First-principles data

At the GGA-PBEsol level, InAsNi2O6 (R3, no. 146) shows a largest atomic spin magnetic moment of 1.381 μB. According to GGA-PBE, Mn2Ta2O7 (Fd-3m, no. 227) (ferromagnetic) has a largest atomic spin magnetic moment of 4.449 μB. According to r²SCAN, CaCoB3O7 (Cmme, no. 67) has a largest atomic spin magnetic moment of 0.000 μB. According to GGA-PBE, Hf3VO8 (Cmmm, no. 65) has a largest atomic spin magnetic moment of 1.229 μB. At the PBE+U level, BaCrO2 (P4/mmm) (-3% biaxial strain in the (001) plane) shows a largest atomic spin magnetic moment of 3.342 μB. According to GGA-PBE, Be8MnZn4 (I4/mmm) has a largest atomic spin magnetic moment of 3.050 μB. At the GGA-PBE level, Ce2TaPO8 (Cm) shows a largest atomic spin magnetic moment of 0.886 μB. Measurements on FePS3 (C2/m) find an ordered moment of 4.52 μB (monoclinic layered, single crystal, for Fe, 2 K, single-crystal neutron diffraction). According to optB88-vdW, FePS3 (C2/m, no. 12) (remark: not the ground state) has a largest atomic spin magnetic moment of 3.270 μB. At the PBE+U level, EuBi2Nb2O9 (Cmc21) shows a largest atomic spin magnetic moment of 6.670 μB. As measured, Cr3Te4 (monoclinic, C2/m) has an ordered moment of 2.68 μB (single crystal, for Cr, 3 K, field-dependent magnetization M(H)). According to HSE06, monoclinic Cr3Te4 (ferromagnetic) has a largest atomic spin magnetic moment of 3.537 μB. At the PBE+U level, Li2V3BiO8 (C2/c, no. 15) shows a largest atomic spin magnetic moment of 1.860 μB. At the r²SCAN level, K3CoNi2F9 (C2/m) shows a largest atomic spin magnetic moment of 2.740 μB. At the HSE06 level, VPtSe2Te2 (Pm, no. 6) shows a largest atomic spin magnetic moment of 1.442 μB. According to GGA-PBE, H2CoSeO5 (C2/c) (-3% biaxial strain in the (001) plane) has a largest atomic spin magnetic moment of 2.593 μB, a strain energy per atom of 8.527 meV per atom and a mean in-plane normal stress in the tension-positive convention of -3.914 GPa. At the r²SCAN level, Ba5Mn5O14 (P-3m1, no. 164) shows a largest atomic spin magnetic moment of 3.310 μB. According to PBE+U, Ba3Cr2O7 (Cmce, no. 64) has a largest atomic spin magnetic moment of 2.120 μB. At the GGA-PBEsol level, a freestanding sheet of CrAsS4 (+0.75% equibiaxial in-plane strain) (remark: not the ground state) shows a largest atomic spin magnetic moment of 2.488 μB, a strain energy per atom of 0.633 meV per atom and an average in-plane stress (tensile positive) of 0.559 N/m. According to PBE+U, Eu2RhSi3 (P6/mmm) has a largest atomic spin magnetic moment of 6.700 μB. Experimentally, TiFeO3 (R-3) has an ordered moment of 4 μB (for Fe, approximate, neutron diffraction). According to PBE+U, ilmenite TiFeO3 has a largest atomic spin magnetic moment of 3.591 μB. At the r²SCAN level, Ni3SiO5 (P4/nmm, no. 129) shows a largest atomic spin magnetic moment of 1.690 μB. According to PBE+U, Cs2Li2CrO4 (P-1) has a largest atomic spin magnetic moment of 1.980 μB. When CoO (NaCl type) is measured, the ordered moment is 3.8 μB (for Co, low temperature, type 2 structure, moment 11.5 deg from [001], neutron diffraction). At the LDA level, CoO (I-4m2, no. 119) shows a largest atomic spin magnetic moment of 1.905 μB. Measurements on LiCrSi2O6 (monoclinic pyroxene, low-temperature, P21/c) find an ordered moment of 2.06 μB (powder, for Cr, neutron diffraction). At the PBE+U level, high-temperature clinopyroxene LiCrSi2O6 (ferromagnetic) shows a largest atomic spin magnetic moment of 2.972 μB. According to r²SCAN, Sr2MnSn2O7 (P-421m) has a largest atomic spin magnetic moment of 4.440 μB. Experimentally, Fe2TeO6 (P42/mnm) has an ordered moment of 4.19 μB (powder, for Fe, 4.2 K, neutron diffraction). According to r²SCAN, trirutile Fe2TeO6 has a largest atomic spin magnetic moment of 4.110 μB. At the LDA level, CrMnP2S6 (C2, no. 5) (ε_biax = +1.5% in the (001) plane, all other strains zero) shows a largest atomic spin magnetic moment of 3.790 μB. According to PBE+U, CsGaVO4 (Imm2) has a largest atomic spin magnetic moment of 0.940 μB. According to LDA, CrTiCN (R3m, no. 160) ((0001) plane strained biaxially by -3%) (remark: doubtful) has a largest atomic spin magnetic moment of 0.001 μB. In the lab, MnCO3 (R-3c) shows an ordered moment of 5 μB (calcite, for Mn). At the r²SCAN level, rhodochrosite (MnCO3) (R-3c) shows a largest atomic spin magnetic moment of 4.551 μB. According to r²SCAN, inverse Heusler Ti2CoSi ((001) plane strained biaxially by -2%) has a largest atomic spin magnetic moment of 1.394 μB. At the GGA-PBE level, Mn3Co6Ga2Ge (P-3m1, no. 164) (-4.5% strain along [11-20], no Poisson relaxation) shows a largest atomic spin magnetic moment of 2.778 μB and a uniaxial stress (+ tensile, − compressive) of -18.48 GPa. Measurements on unstrained SrMnO3 (cubic perovskite, Pm-3m) find an ordered moment of 2.6 μB (for Mn). According to GGA-PBEsol, SrMnO3 (I4/mcm) (on the lattice of CaMnO3) has a largest atomic spin magnetic moment of 2.387 μB.